First-principles data

## InGaPAs (P-4m2), -3.6% biaxial strain in the (110) plane, other dimensions held
rev-vdW-DF2 results
computed minimum direct band gap: 0.428 eV

## ordered PbHf₀.₅Zr₀.₅O₃ (No. 123)
SevenNet-0 (machine-learned potential) results
cell volume per atom: 15 Å3/atom

## ordered Cd₀.₅Zn₀.₅SnO₂ (No. 99)
rev-vdW-DF2 results
computed energy band gap: 1.1 eV

## ordered Sn₀.₅Si₀.₅O₂ (No. 44)
MACE-MPA-0+D3(BJ) (machine-learned potential) results
formation enthalpy: -2.2 eV atom⁻¹

## open-framework Si (Si24) (Cmcm), -1.2% uniaxial strain along [010]
MACE-MPA-0 (machine-learned potential) results
strain energy Es: 1.501 meV per atom
σ_uniaxial (tensile > 0): -1.845 GPa

## PbTiO₃ (lead titanate) (No. 38)
PBE results
mass density: 7.704 g/cm³
mean nearest-neighbour (NN) spacing: 1.982 Å
lattice parameter a: 3.912 Å
lattice constant b: 5.697 Å
length of lattice vector c: 5.862 Å
mean distance between the titanium site and the 6 closest atoms: 2.033 Å
experimental value: PbTiO3 (macedonite, tetragonal, P4mm): density 7.82 g/cm³ (natural mineral)

## TaLi₂PO₆ (No. 146)
MACE-MPA-0 (machine-learned potential) results
lowest zone-center optical phonon frequency (negative if imaginary): 185.2 cm^-1

## ordered HfS₁.₇₅Se₀.₂₅ (No. 156)
MACE-MPA-0+D3(BJ) (machine-learned potential) results
remark: without LO-TO splitting
ω_max(Γ): 329 cm^-1

## ZrSiO₄ (zirconium silicate) (No. 47)
PBE results
formation enthalpy: -2.7 eV atom⁻¹
experimental value: ZrSiO4 (phase not stated): formation enthalpy -2036 kJ/mol (298 K)

## Fe3Rh (Fm-3m), on the lattice of Fe3Al
WC results
net spin moment: 2.1 μ_B/atom
experimental value: unstrained Fe0.75Rh0.25 (alloy): saturation moment per atom 2.39 μB (0 K)

## HfAl₂MgO₆ (No. 123)
PBEsol results
effective mass of electrons: 0.35 m_0

## CdCa₃O₄ (No. 65), -1% uniaxial strain along [100]
PBE results
computed minimum direct band gap: 2.950 eV

## LaCrSb₃ (lanthanum chromium triantimonide) (No. 57)
PBE results
highest spin moment of any atom: 2.570 μ_B
experimental value: ordered moment 1.61 μB (single crystal, for Cr, 2 K, SQUID magnetometry)

## HfAl₂BaO₆ (No. 121)
MACE-MPA-0 (machine-learned potential) results
cell volume per atom: 11 Å3/atom

## PbSnO3 (I4/m)
PBE results
formation enthalpy: -1.2 eV atom⁻¹

## Zr₂NiO₅ (No. 63)
PBE+U results
lattice parameter a: 4.036 Å
lattice constant b: 10.34 Å
length of lattice vector c: 10.47 Å

## CsNaF2 (R-3m), +1.5% biaxial strain in the (0001) plane
PET-OMAD-S+D3(BJ) (machine-learned potential) results
cell volume per atom: 18 Å3/atom

## ordered Ba₀.₅Sr₀.₅WO₄ (No. 82)
LDA results
remark: without LO-TO splitting
ω_max(Γ): 935 cm^-1

## PtCoB2 (I-4m2), +1.5% biaxial strain in the (001) plane, other dimensions held
LDA results
N(E) within ~0.2 eV of EF: 0.275 states/eV per atom

## Ga₂Pd₂Sr (No. 139)
LDA results
remark: doubtful: it relaxed to a cell whose proportions differ from the given one's by over 8%
N(E) within ~0.2 eV of EF: 0.581 states/eV per atom

## zinc-blende ZnS, -2.4% uniaxial strain along [110], other dimensions held
HSE06@PBE results
computed energy band gap: 3.2 eV
experimental value: unstrained ZnS (sphalerite, F-43m): band gap 3.6 eV (at Γ)

## rock-salt zirconium nitride (No. 225), +2.4% biaxial strain in the (001) plane, other dimensions held
PBEsol results
lowest zone-center optical phonon frequency (negative if imaginary): 434.6 cm^-1

## GeSiN₂O (No. 4), -0.75% biaxial strain in the (100) plane
PBE results
lattice parameter a: 5.425 Å
lattice constant b: 4.988 Å
length of lattice vector c: 5.386 Å
mass density: 3.686 g/cm³
mean nearest-neighbour (NN) spacing: 1.705 Å
min. Ge–1NN distance: 1.776 Å

## ferruccite (sodium tetrafluoroborate)
PET-OMat-S (machine-learned potential) results
cell volume per atom: 13 Å3/atom
experimental value: volume 12.11 Å³/atom (diffraction)

## ordered Mo₀.₅W₀.₅Se₂ (No. 164), +2.4% uniaxial strain along [11-20], other dimensions held
HSE06@PBE results
computed energy band gap: 1.2 eV
experimental value: Mo0.5W0.5Se2 (monolayer, P63/mmc): optical gap 1.57 eV (monolayer, 300 K, photoluminescence)

## TaSi₅C₃Ge₃ (No. 8)
LDA results
remark: doubtful: it includes the strain energy of another functional's geometry
formation enthalpy: 0.2 eV atom⁻¹

## ordered SrHf₀.₅Ti₀.₅O₃ (No. 87)
r2SCAN results
effective mass of electrons: 0.82 m_0

## HgGa (No. 198), +2% uniaxial strain along [001], other dimensions held
LDA results
N(E) within ~0.2 eV of EF: 0.452 states/eV per atom

## Ni₂CaO₄ (No. 88), +1.2% biaxial strain in the (001) plane
PBEsol results
εzz (z normal to the (001) plane): -0.647 %

## ordered Sn₀.₃₇₅Ge₀.₃₇₅Si₀.₂₅ (No. 25), +1% uniaxial strain along [010]
PET-OMAD-S (machine-learned potential) results
strain energy Es: 0.606 meV per atom
σ_uniaxial (tensile > 0): 0.738 GPa

## ordered Ba₀.₅Sr₀.₅Hf₀.₅Zr₀.₅O₃ (No. 129), +4.5% shear strain between [001] and [110]
PBEsol results
remark: doubtful
hole eff. mass (directional harmonic avg.): 1.229 m_0

## W3Cr3Ga2 (Pmm2)
PBEsol results
N(E) within ~0.2 eV of EF: 0.632 states/eV per atom